Calculated properties

| Crystal | Space group | Method | Remark | Result | measured |
|---|---|---|---|---|---|
| Y3In | Pm-3m, no. 221 | r2SCAN | - | largest site-resolved magnetic moment 0.41 μ_B; volume magnetization μ0M 0.18 T; abs(P(EF)) 56 %; energy of the lowest non-ferromagnetic order relative to the ferromagnetic state 12 meV per magnetic atom | - |
| Rh2PtIn | I4/mmm, no. 139 | r2SCAN | - | largest site-resolved magnetic moment 0.32 μ_B; volume magnetization μ0M 0.16 T; abs(P(EF)) 26 %; energy of the lowest non-ferromagnetic order relative to the ferromagnetic state 4 meV per magnetic atom | - |
| CaSc2I6 | P312 | r2SCAN+rVV10 | - | largest site-resolved magnetic moment 0.44 μ_B; volume magnetization μ0M 0.00 T | - |
| LaCrO3 | R-3c, no. 167 | r2SCAN+U+rVV10 | - | largest site-resolved magnetic moment 2.35 μ_B; volume magnetization μ0M 0.00 T; energy of the lowest non-ferromagnetic order relative to the ferromagnetic state -73 meV per magnetic atom | LaCrO3 (perovskite, Pnma): ordered moment 2.8 μB (for Cr) |
| LuFeB2 | Pnma, no. 62 | PBE | - | largest site-resolved magnetic moment 0.94 μ_B; volume magnetization μ0M 0.25 T; abs(P(EF)) 14 %; energy of the lowest non-ferromagnetic order relative to the ferromagnetic state 33 meV per magnetic atom | - |
| Ca3P | Pnma | r2SCAN | - | largest site-resolved magnetic moment 0.09 μ_B; volume magnetization μ0M 0.09 T; abs(P(EF)) 92 %; energy of the lowest non-ferromagnetic order relative to the ferromagnetic state 33 meV per magnetic atom | - |
| Cs2MnI6 | Fm-3m, no. 225 | r2SCAN+rVV10 | the magnetic order is undecided | largest site-resolved magnetic moment 3.65 μ_B; volume magnetization μ0M 0.10 T; abs(P(EF)) 38 %; energy of the lowest non-ferromagnetic order relative to the ferromagnetic state 2.4 meV per magnetic atom | - |
| KCuO3 | Pm-3m | r2SCAN | - | largest site-resolved magnetic moment 0.60 μ_B; volume magnetization μ0M 0.41 T; abs(P(EF)) 75 %; energy of the lowest non-ferromagnetic order relative to the ferromagnetic state 21 meV per magnetic atom | - |
| YbRh6Si4 | P-6m2 | r2SCAN | - | largest site-resolved magnetic moment 0.40 μ_B; volume magnetization μ0M 0.00 T; abs(P(EF)) 0.0 %; energy of the lowest non-ferromagnetic order relative to the ferromagnetic state -12 meV per magnetic atom | - |
| CuNiCo2O4 | P2/m, no. 10 | r2SCAN+U | - | largest site-resolved magnetic moment 2.56 μ_B; volume magnetization μ0M 0.46 T; energy of the lowest non-ferromagnetic order relative to the ferromagnetic state -42 meV per magnetic atom | - |
| Ni3FeO4 | Fmmm | r2SCAN+U | - | largest site-resolved magnetic moment 3.42 μ_B; volume magnetization μ0M 0.00 T; energy of the lowest non-ferromagnetic order relative to the ferromagnetic state -92 meV per magnetic atom | - |
| MnFeO3 | P-1 | r2SCAN+U | - | largest site-resolved magnetic moment 3.88 μ_B; volume magnetization μ0M 0.23 T; energy of the lowest non-ferromagnetic order relative to the ferromagnetic state -147 meV per magnetic atom | - |
| Sm2CuCoO6 | R-3, no. 148 | r2SCAN | 4f moments left out | largest site-resolved magnetic moment 0.85 μ_B; volume magnetization μ0M 0.22 T; energy of the lowest non-ferromagnetic order relative to the ferromagnetic state 48 meV per magnetic atom | - |
| Co3NiN | Pm-3m, no. 221 | r2SCAN | - | largest site-resolved magnetic moment 1.61 μ_B; volume magnetization μ0M 1.31 T; abs(P(EF)) 81 %; energy of the lowest non-ferromagnetic order relative to the ferromagnetic state 84 meV per magnetic atom | - |
| Co2MnIn | Fm-3m, no. 225 | r2SCAN | the magnetic order is undecided | largest site-resolved magnetic moment 3.64 μ_B; volume magnetization μ0M 0.00 T; abs(P(EF)) 0.0 %; energy of the lowest non-ferromagnetic order relative to the ferromagnetic state -2 meV per magnetic atom | - |
| KMnCl3 | Pm-3m, no. 221 | r2SCAN+U+rVV10 | - | largest site-resolved magnetic moment 4.43 μ_B; volume magnetization μ0M 0.00 T; energy of the lowest non-ferromagnetic order relative to the ferromagnetic state -49 meV per magnetic atom | KMnCl3 (α, Pnma): ordered moment 4.6 μB (for Mn) |
| Os3O3Br4Cl2 | Immm, no. 71 | optB86b-vdW | - | largest site-resolved magnetic moment 0.22 μ_B; volume magnetization μ0M 0.00 T; energy of the lowest non-ferromagnetic order relative to the ferromagnetic state -10 meV per magnetic atom | - |
| BaTmCuFeO5 | P4mm, no. 99 | r2SCAN | 4f moments left out | largest site-resolved magnetic moment 3.56 μ_B; volume magnetization μ0M 0.00 T; energy of the lowest non-ferromagnetic order relative to the ferromagnetic state -310 meV per magnetic atom | - |
| RbMnSb | P4/nmm, no. 129 | r2SCAN | - | largest site-resolved magnetic moment 4.30 μ_B; volume magnetization μ0M 0.00 T; energy of the lowest non-ferromagnetic order relative to the ferromagnetic state -245 meV per magnetic atom | ordered moment 4.22 μB (powder, for Mn, 9.9 K, neutron diffraction) |
| GdF3 | P6_3/mmc, no. 194 | r2SCAN | the magnetic order is undecided | largest site-resolved magnetic moment 6.88 μ_B; volume magnetization μ0M 1.69 T; energy of the lowest non-ferromagnetic order relative to the ferromagnetic state 0.0 meV per magnetic atom | GdF3 (Pnma): saturation moment per atom 1.75 μB (powder, 2 K, VSM magnetometry) |
| CaNi2B2 | I4/mmm | r2SCAN | the magnetic order is undecided | largest site-resolved magnetic moment 0.18 μ_B; volume magnetization μ0M 0.08 T; abs(P(EF)) 16 %; energy of the lowest non-ferromagnetic order relative to the ferromagnetic state -0.1 meV per magnetic atom | - |
| BaSmCo2O6 | P4/mmm | r2SCAN | 4f moments left out | largest site-resolved magnetic moment 1.87 μ_B; volume magnetization μ0M 0.45 T; abs(P(EF)) 52 %; energy of the lowest non-ferromagnetic order relative to the ferromagnetic state 46 meV per magnetic atom | - |
| RhH | Fm-3m | r2SCAN | - | largest site-resolved magnetic moment 0.69 μ_B; volume magnetization μ0M 0.57 T; abs(P(EF)) 49 %; energy of the lowest non-ferromagnetic order relative to the ferromagnetic state 35 meV per magnetic atom | - |
| NiCrF6 | R-3 | r2SCAN+U | - | largest site-resolved magnetic moment 1.77 μ_B; volume magnetization μ0M 0.00 T; energy of the lowest non-ferromagnetic order relative to the ferromagnetic state -14 meV per magnetic atom | - |